| Compound | Symmetry | Method | Volume [Å³ per atom] | lab value |
|---|---|---|---|---|
| zinc thioindate | Pbam | PBE | 22.8 | ZnIn2S4 (R3m): volume = 22.65 Å³/atom (diffraction) |
| PtTh2NCl | P-3m1 | r²SCAN+rVV10 | 24.2 | - |
| Cs₃ScBr₆ | Fm3̄m | r²SCAN+rVV10 | 42.0 | - |
| beta′-lithium nickel phosphate | - | r²SCAN+U | 9.6 | LiNiPO4 (Pnma): volume = 9.81 Å³/atom (diffraction) |
| Ca₃SiH₂ | Cmcm | r2SCAN | 20.3 | - |
| Rb2KFeF5 | Pmm2 | r²SCAN+U | 18.2 | - |
| Lu2Co15Cu2 | R-3m | r2SCAN | 12.5 | - |
| GaSiTe | R-3m | r²SCAN+D4 | 26.7 | - |
| ZnNi₂F₉ | P1 | r²SCAN+U | 11.1 | - |
| RbV2Se2F | P4/mmm | r2SCAN | 21.9 | - |
| RbMn₂CuAs₂ | P4/nmm | r2SCAN | 21.5 | - |
| CaFeAlTe₄ | P3m1 | PBE | 34.1 | - |
| Ta3MnFe2 | P4/mmm | r2SCAN | 14.3 | - |
| YPtSi | P6̄m2 | r2SCAN | 19.9 | - |
| Ra₃Dy₄O₉ | P3 | r2SCAN | 17.6 | - |
| LiZrPS | R3m | r2SCAN | 18.8 | - |